A 2D form of ordered Sn₀.₅Ge₀.₅Se₂ (-1.2% biaxial strain in its plane) was studied in HSEsol (remark: doubtful: the step to a band edge, which was taken from another method's bands, may not hold here), where its calculated band gap Eg equals 0.8 eV.

H2CdGeO4 [Pm] (+1% biaxial strain in the (001) plane) was studied in MACE-MPA-0 (machine-learned potential), where its cell volume per atom equals 10 A^3/atom.

Within GGA-PBEsol, ordered GaP₀.₄As₀.₆ [Imm2] (-1% uniaxial strain along [010]) is found to have a cell volume per atom of 21 A^3/atom.

Within LAK, rocksalt germanium carbide [Fm3̄m] (remark: doubtful: it includes the strain energy of another functional's geometry) is found to have an E_form of 1.4 eV/atom.

HfNb2TiO8 [Pm] (+2.4% uniaxial strain along [100]) was studied in SevenNet-0 (machine-learned potential), where its ΔE vs. the undeformed cell equals 2.404 meV atom⁻¹ and its uniaxial stress (+ tensile, − compressive) equals 2.860 GPa.

In experiments on CuCrO2 (R-3m), the volume is 10.91 Å³/atom (diffraction). Within PET-OMat-S+D3(BJ) (machine-learned potential), CuCrO₂ (copper(I) chromite) [C2/m] (remark: doubtful) is found to have a cell volume per atom of 11 A^3/atom.

MgGeN2 [P3m1] (+0.5% biaxial strain in the (0001) plane) was studied in PET-MAD-S 1.6 (machine-learned potential), where its ΔE vs. the undeformed cell equals 0.614 meV atom⁻¹ and its avg. in-plane stress (+ = tension) equals 1.629 GPa.

In₂MgPb [P6₃/mmc] was studied in MACE-MPA-0 (machine-learned potential), where its cell volume per atom equals 30 A^3/atom.